Calculated properties

PET-OMat-S (machine-learned potential) predicts that YScSb4 in Amm2 (at 1.5 GPa) has a volume of 25.4 Å³/atom. DFT-PBEsol predicts that Ag2Cd in I4/mmm (+0.75% biaxial strain in the (001) plane) has a density of states within about 0.2 eV of the Fermi level of 0.286 states/eV per atom, an energy relative to the unstrained cell of 0.628 meV/atom and a mean in-plane stress, positive in tension of 0.734 GPa. When CdTe (zincblende, F-43m) is measured, the density is 5.854 g/cm³. DFT-PBEsol predicts that rock-salt CdTe in Fm-3m has a density of 7.435 g/cm³, a mean distance to the nearest neighbour of 2.993 Å, a lattice constant a of 5.985 Å and a mean distance from the Cd site to its 6 nearest neighbours of 2.993 Å. WC gives Mn4Sn2CN in P-3m1 a volume of 12.5 Å³/atom. PET-OMat-S (machine-learned potential) gives Mg2Ag3In3 in P-6m2 a shear modulus (Hill average) of 14.01 GPa, a Young's modulus (Hill average) of 38.48 GPa, an elastic constant C11 of 57.07 GPa, an elastic constant C12 of 39.92 GPa, an elastic constant C13 of 45.86 GPa and an elastic constant C33 of 98.58 GPa. revPBE+D3(BJ) gives alpha-Cs3Sb2Cl9 in P321 a hole mass (harmonic mean over directions) of 0.913 m_e. When unstrained Au3Cu (Pm-3m) is measured, the volume is 17.07 Å³/atom (diffraction). EAM (force field) gives L12 Au3Cu (+1% uniaxial strain along [001]) a volume of 15.7 Å³/atom. DFT-PBE predicts that VCo2NiSi2 in P21/m has a volume of 11.6 Å³/atom. DFT-PBE predicts that Pb2GaVO6 in P4/mmm (at 4 GPa) has a lattice constant a of 3.881 Å, a lattice constant c of 7.826 Å, a density of 8.891 g/cm³, a mean distance to the nearest neighbour of 2.054 Å, a shortest distance from Pb to its first shell of neighbours of 2.664 Å and a longest distance from Pb to its first shell of neighbours of 2.850 Å. PBE+U gives Cs3Cr5O9 in P31m a largest spin moment on one atom of 3.110 μB. DFT-PBEsol gives Ta2VN3 in P-6 (+1.6% uniaxial strain along [1-100], other dimensions held) (remark: doubtful) a density of states within about 0.2 eV of the Fermi level of 0.194 states/eV per atom. r²SCAN+rVV10 predicts that CuAu-ordered GaInSb2 in P-4m2 (at 1.5 GPa) has a volume of 30.6 Å³/atom. HSE06@PBE predicts that a sheet of molybdenum dibromide dioxide (+1% biaxial strain in its plane) has a theoretical smallest direct gap of 2.891 eV. DFT-PBE gives ordered Hf0.5Zr0.5Ge in P4/mmm a bulk modulus of 114 GPa. PBE+U gives AgCu2FeF7 in C2/c a largest spin moment on one atom of 3.790 μB. optB88-vdW gives MoSeTe in P-3m1 (+0.5% biaxial strain in the (0001) plane) a theoretical smallest direct gap of 1.179 eV.